Calculations on MgZrF6 (Fm-3m) (at 5 GPa) with DFT-PBE yield a lattice parameter along the a axis of 7.902 Å, a density ρ of 3.089 g cm⁻³, a ⟨dNN⟩ of 1.955 Å, a shortest Mg–neighbor distance in the first coordination shell of 1.948 Å, a distance from Mg to its farthest first-shell neighbor of 1.948 Å and a volume change of -5.613 %.
With revPBE+D3(BJ), we obtain for GeF2 (Pnma) (+0.75% biaxial strain in the (001) plane) a theoretical bandgap energy of 4.18 eV.
With DFT-PBE, we obtain for LaBi2FeO6 (R3) a lattice parameter along the a axis of 5.973 Å, a lattice constant c of 15.03 Å, a density ρ of 7.602 g cm⁻³ and a ⟨dNN⟩ of 2.169 Å.
With DFT-PBE, we obtain for HgZnSe2 (P3m1) a formation energy per atom of -0.44 eV atom⁻¹.
Calculations on Hf3ZrN2 (Immm) with DFT-r2SCAN yield a mean density of states in a window of roughly ±0.4 eV centred on EF of 0.395 states/eV per atom.
Calculations on CdGe2I6 (P-3m1) (+2.25% shear deformation between [11-20] and [1-100]) with rev-vdW-DF2 yield a ⟨dNN⟩ of 3.007 Å, a shortest Cd–neighbor distance in the first coordination shell of 2.993 Å and a distance from Cd to its farthest first-shell neighbor of 3.023 Å.
With PBE+U, we obtain for Y3FeO6 (Cmc21) a formation energy per atom of -3.44 eV atom⁻¹.
With DFT-PBEsol, we obtain for 2H-LiNbS2 (under 2 GPa pressure) an average volume per atom of 15.1 A^3/atom. Experimentally, LiNbS2 (P63/mmc) at ambient pressure has a volume of 15.49 Å³/atom (diffraction).
Calculations on TaWN2 (P3m1) with DFT-PBE yield a lattice parameter along the a axis of 3.064 Å, a lattice constant c of 6.201 Å, a density ρ of 12.94 g cm⁻³, a ⟨dNN⟩ of 1.978 Å, a shortest Ta–neighbor distance in the first coordination shell of 1.991 Å and a distance from Ta to its farthest first-shell neighbor of 2.088 Å.
Calculations on a sheet of PbCl2 with DFT-HSE06 yield an ionization potential of 7.91 eV.
With MACE-MPA-0 (machine-learned potential), we obtain for Ta3NbSe10 (Pm) an average volume per atom of 28.3 A^3/atom.
With DFT-PBEsol, we obtain for indium(I) selenide (I4/mmm) (constrained to the Ag2Se lattice) a ⟨dNN⟩ of 2.724 Å and an average nearest-neighbor distance at the 4-coordinate In site of 2.724 Å.
With DFT-PBE, we obtain for KNaVNbO6 (Pmmm) (remark: doubtful) a me* of 0.41 mₑ.
With rSCAN, we obtain for TiSnS4 (I-4m2) (under 1.5 GPa pressure) a theoretical direct band gap of 0.677 eV.
Calculations on BaCaSn2O6 (Pm) with DFT-PBEsol yield a density ρ of 6.185 g cm⁻³, a ⟨dNN⟩ of 2.157 Å, a lattice parameter along the a axis of 4.098 Å, a lattice constant b of 5.781 Å, a lattice constant c of 5.789 Å and a β (conventional cell) of 90.69 deg.
With DFT-PBE, we obtain for HfZr3C2Ge2 (Cmm2) a formation energy per atom of -0.14 eV atom⁻¹.